Within PET-OMat-S (machine-learned potential), Mo5Nb (space group No. 65) is found to have a cell volume per atom of 16 Å³/atom.
Sr4Sb2O (space group No. 107) was studied in LDA (remark: doubtful), where its electron effective mass equals 0.17 m₀.
When HgS (F-43m) is measured, the optical gap is 0.54 eV (film, absorption edge from transmission and reflection). Within HSE06, β-mercury sulfide (space group No. 216) (ε_[111] = -1.2%, uniaxial) is found to have a computed smallest direct gap of 0.403 eV, a strain-induced change in total energy of 1.270 meV per atom and an axial stress under uniaxial loading (tensile positive) of -0.926 GPa.
famatinite-type In3GaAs4 (space group I-42m) (+3% uniaxial strain along [001]) was studied in LDA, where its cell volume per atom equals 26 Å³/atom.
Na2LiF6 (space group No. 150) was studied in PBEsol+D3(BJ) (remark: doubtful: a missing or small moment may come from starting with too little spin, or none), where its density of states within about 0.2 eV of the Fermi energy equals 1.826 states/eV per atom.
tetragonal dimolybdenum nitride was studied in LDA (VWN), where its density of states within about 0.2 eV of the Fermi energy equals 0.711 states/eV per atom.
SnVZrSe6 (space group No. 156) was studied in MGGAC, where its net magnetization equals 0.1 Bohr magnetons per atom.
YBi2S4Cl (space group No. 12) (at 1.5 GPa) was studied in LDA, where its computed smallest direct gap equals 1.733 eV.
Within r²SCAN, In4NPAs2 (space group No. 156) is found to have a density of states within about 0.2 eV of the Fermi energy of 0.080 states/eV per atom.
SnAuBa (space group No. 187) was studied in LDA, where its formation energy per atom equals -0.7 eV/atom.
Y3As2 (space group No. 166) was studied in vdW-DF3-opt1, where its computed energy band gap equals 0.0 eV.
AgNaI6 (space group No. 2) was studied in GLLB-SC, where its electron effective mass equals 1.07 m₀.
Within PBEsol, calcium hydride fluoride (space group No. 129) is found to have a cell volume per atom of 13 Å³/atom.
Ni5Pt4 (space group No. 12) (spin-unpolarized) was studied in PBEsol, where its density of states within about 0.4 eV of the Fermi energy equals 1.907 states/eV per atom and its energy with respect to the ferromagnetically initialized state equals 30.38 meV per Ni atom.
ordered AlP0.2As0.6Sb0.2 (space group No. 21) (ordered, space group C2, 40% unlike pairs) was studied in MACE-MPA-0 (machine-learned potential) (remark: doubtful: a label or description may not fit the structure that was computed), where its energy measured from that of the Imm2 ordering with an unlike-pair fraction of 20% equals 5.098 meV per atom.
YCaNa3Te4 (space group No. 215) was studied in PBEsol, where its static k value equals 8.
Within HSE06+BSE, CaPbAl2O5 (space group Cm) is found to have a 589 nm reflectivity of 15.62 % and a 589 nm refractive index of 2.307.
In experiments on Cu3As2O8 (P21/c), the formation enthalpy is -1522.6 kJ/mol (298 K). Within HSE06, Cu3As2O8 (space group No. 2) (remark: not the ground state) is found to have a formation energy per atom of -1.1 eV/atom.
BiSc2NaO6 (space group No. 146) was studied in HSE06, where its formation energy per atom equals -2.4 eV/atom.
Ta2VS2Se4 (space group P3m1) was studied in mBEEF (remark: doubtful: it includes the strain energy of another functional's geometry), where its formation energy per atom equals -0.8 eV/atom.
Ti8Ni (space group I4/mmm) was studied in MACE-MPA-0 (machine-learned potential), where its elastic stiffness constant C11 equals 36.82 GPa, its elastic stiffness constant C12 equals 193.9 GPa, its elastic stiffness constant C13 equals 99.07 GPa, its elastic stiffness constant C33 equals 145.5 GPa and its elastic stiffness constant C44 equals 41.69 GPa.
Within N12, Mg2Pb3S5 (space group No. 12) (remark: doubtful: it includes the strain energy of another functional's geometry) is found to have a formation energy per atom of -0.7 eV/atom.
As2SSe2 (space group No. 166) (at 4 GPa) was studied in rev-vdW-DF2, where its cell volume per atom equals 21 Å³/atom.
Within PET-OMat-S (machine-learned potential), In4CuAg (space group No. 12) is found to have a formation energy per atom of 0.0 eV/atom.
ordered Mg0.25Cd0.75Se0.25Te0.75 (space group No. 38) was studied in PBEsol, where its directionally averaged hole effective mass (harmonic mean) equals 0.209 m₀.
Within SCAN+rVV10, ordered Ca2Sn0.5Ge0.5S3 (space group No. 12) (remark: doubtful: it includes the strain energy of another functional's geometry) is found to have a formation energy per atom of -1.8 eV/atom.
Within r²SCAN, Sr6CSCl6 (space group No. 123) is found to have an elastic stiffness constant C44 of 15.10 GPa, a ν_H of 0.248, a longitudinal sound speed in the polycrystalline material of 4.617 km s⁻¹, a transverse wave speed c_T in a polycrystalline solid of 2.674 km s⁻¹ and a Debye characteristic temperature from elastic data of 286.5 K.
Within PBEsol, Hf5TaVC3 (space group P3m1) (at 4.5 GPa) is found to have a net magnetization of 0.1 Bohr magnetons per atom.
PdCr2S6 (space group No. 162) (at 2 GPa) was studied in PBEsol, where its a equals 5.792 Å, its c equals 4.888 Å, its crystallographic density D_x equals 4.710 g/cm^3, its ⟨d_NN⟩ equals 2.320 Å and its mean S-site bond distance (CN = 3) equals 2.339 Å.
Rh8HfIn3 (space group No. 156) was studied in HSE06, where its cell volume per atom equals 16 Å³/atom.
Within PET-OMat-S (machine-learned potential), ZrLuN2 (space group No. 123) is found to have a formation energy per atom of -1.9 eV/atom.
Within PBEsol, Mn6PdFe2 (space group No. 12) (under biaxial strain of +0.8% in the (001) plane) (remark: not the ground state; doubtful) is found to have a net magnetization of 0.2 Bohr magnetons per atom.